{"formula": "Au3Zn", "sg": "I4/mmm", "xc": "HSE06", "density of states within about 0.2 eV of the Fermi level [states/eV per atom]": 0.249, "mean Fermi velocity [10⁵ m/s]": 14.45}
{"formula": "Rh2SnY", "sg": "I4/mmm", "xc": "AM05", "density of states within about 0.2 eV of the Fermi level [states/eV per atom]": 0.387, "mean Fermi velocity [10⁵ m/s]": 5.509}
{"formula": "Y2C electride", "sg": "R-3m", "case": "-0.8% biaxial strain in the (0001) plane", "xc": "HSE12s", "density of states within about 0.2 eV of the Fermi level [states/eV per atom]": 0.634, "mean Fermi velocity [10⁵ m/s]": 2.423, "energy relative to the unstrained cell [meV/atom]": 1.924, "mean in-plane stress, positive in tension [GPa]": -1.664}
{"formula": "cubic O3Re", "case": "+1.5% strain along the [111] axis, no transverse cell relaxation", "xc": "PBEsol", "density of states within about 0.2 eV of the Fermi level [states/eV per atom]": 0.223, "mean Fermi velocity [10⁵ m/s]": 8.587, "Drude plasma energy (mean over directions) [eV]": 5.739, "Drude plasma energy (in the basal plane) [eV]": 5.710, "Drude plasma energy (along c) [eV]": 5.797, "resistivity times mean free path, ρλ (mean over directions) [10⁻¹⁶ Ω m²]": 13.14, "measured": "O3Re (Pm-3m): plasma energy 5.5 eV (by Drude analysis of optical data, on a bulk sample)"}